Simulation summary

Q: What does GGA-PBEsol give for Ta2VC2Si in I4mm?
A: The theoretical band-gap energy is 0.00 eV.

Task: estimate the rigid-ion Morse (force field) result for Ba3O12Sn4Sr in Pmm2 (uniaxial [100] strain of +1.2%) (remark: doubtful).
Answer: energy relative to the unstrained structure 1.426 meV atom⁻¹ and applied uniaxial stress (σ > 0 for tension) 2.728 GPa

Q: What does GGA-PBEsol give for GaS2SbTe in Imm2?
A: The formation energy from the elements is -0.17 eV atom⁻¹.

Task: estimate the GGA-PBE result for Ge2N8SiSn3 in Pm ((100) plane strained biaxially by +1.5%).
Answer: energy relative to the unstrained structure 4.688 meV atom⁻¹ and mean in-plane stress σ_∥ (positive = tensile) 3.569 GPa

Task: estimate the GGA-PBE result for Ag2GaSn in Fm-3m (under 12 GPa).
Answer: a 6.606 Å, mass per unit volume 9.312 g cm⁻³, mean distance to the closest neighbouring atom 2.860 Å and mean Ga-site bond distance (CN = 8) 2.860 Å

Q: What does PBE+D3(BJ) give for InTe in R3m (remark: without LO-TO splitting)?
A: The top zone-centre optical mode is 203 1/cm.

Task: estimate the rev-vdW-DF2 result for CHfMoN in I-4m2.
Answer: D(E) averaged from about 0.2 eV below to about 0.2 eV above E_F 0.491 states/eV per atom

Q: What does GGA-PBEsol give for VNbC2 in Imma?
A: The formation energy from the elements is -0.52 eV atom⁻¹.

Task: estimate the r²SCAN result for GeC in Pm (+2% uniaxial strain along [100]).
Answer: D(E) averaged from about 0.4 eV below to about 0.4 eV above E_F 0.214 states/eV per atom, energy relative to the unstrained structure 3.198 meV atom⁻¹ and applied uniaxial stress (σ > 0 for tension) 4.240 GPa

Q: What does PBE+D3(BJ) give for trigonal Te in P3121?
A: The volume is 31.8 Å³/atom.
Experiment gives Te (P3121) a volume of 33.77 Å³/atom (diffraction).

Task: estimate the HSE06@PBE result for cubic perovskite RbMgF3 in Pm-3m.
Answer: theoretical band-gap energy 9.18 eV

Q: What does r²SCAN give for hcp Mo (under 6 GPa)?
A: The D(E) averaged from about 0.2 eV below to about 0.2 eV above E_F is 1.152 states/eV per atom and the average Fermi velocity is 5.510 10⁵ m/s.